Calculated properties

DFT (PBEsol) predicts that Cr5CsSe8 in C2/m (external pressure of 0.5 GPa) has a mean atomic volume of 21 Å³ per atom.
r2SCAN meta-GGA predicts that bilayer strontium ruthenate (Sr3Ru2O7) in I4/mmm (under biaxial strain of -2% in the (110) plane) has a mean atomic volume of 13 Å³ per atom. Measurements on unstrained Sr3Ru2O7 (I4/mmm) find a volume of 12.96 Å³/atom (diffraction).